At the rVV10 level, wurtzite CdS (No. 186) shows a lattice constant a of 4.200 Å and a lattice constant c of 6.846 Å. Measurements on it find a = 4.136, c = 6.714 Å.

According to r2SCAN, B2 TiCo has a lattice constant a of 2.988 Å. In the lab, it shows a = 2.99 Å (A2, probably ordered as B2 type).

According to r²SCAN+D3, B3 AlP has an electronic permittivity of 7.31. As measured, AlP (F-43m) has an electronic permittivity of 7.5 (sphalerite, derived from refractive index measurements).

At the SCAN level, CsCl-type ScPd shows an energy of formation of -1.00 eV/atom. As measured, it has a formation enthalpy of -179 kJ/mol.

At the AM05 level, mullite-type Bi₂Fe₄O₉ shows a theoretical band gap of 0.49 eV. In the lab, it shows an optical gap of 2.13 eV (mullite-type, powder, direct transition, calcined above 873 K, diffuse reflectance).

At the AM05 level, Co₂SiO₄ (No. 62) shows a volume of 10.0 Å³/atom. Experiment gives Co2SiO4 (Pnma) a volume of 10.51 Å³/atom (2 K, diffraction).

According to optB88-vdW, CeB₄ (No. 127) has a volume of 10.6 Å³/atom. In experiments on it, the volume is 10.62 Å³/atom (diffraction).

According to r²SCANh, Ag₈SnSe₆ (No. 31) (remark: it relaxed far from the starting structure) has an energy of formation of -0.25 eV/atom. When Ag8SnSe6 (Pmn21) is measured, the formation enthalpy is -0.2214 eV/atom (EMF with Ag4RbI5 solid electrolyte).

At the HSE06 level, perovskite TbScO₃ (remark: 4f levels left out) shows a theoretical least direct gap of 6.37 eV. In the lab, TbScO3 (Pnma) shows an optical gap of 5.61 eV (extrapolated as a direct edge, at an unstated temperature, by spectroscopic ellipsometry, on a film).

At the PBEsol level, Lu₅Si₃ (No. 193) shows a volume of 21.6 Å³/atom. In the lab, Lu5Si3 (P63/mcm) shows a volume of 22.35 Å³/atom (diffraction).

According to optB86b-vdW, CuAs2O4 (P42/mbc) has a bulk modulus of 35 GPa.

At the LAK level, CsCl-type HfRh shows a spin moment of Rh of 0.00 μB.

At the PBE level, columbite CaNb₂O₆ shows an energy of formation of -2.87 eV/atom. Measurements on it find a formation enthalpy of -3.068 eV/atom (powder, 298.15 K).

At the BLYP level, B2 YIr shows a net moment of 0.00 μB/atom.

According to HSE06, stibnite Sb2S3 (Pnma) has a theoretical band gap of 1.93 eV. Experiment gives Sb2S3 (Pnma) a band gap of 1.7 eV (antimonite).

According to B3LYP, ReCl₃ (No. 166) (remark: it relaxed far from the starting structure) has a volume of 47.6 Å³/atom. Experimentally, it has a volume of 26.13 Å³/atom (diffraction).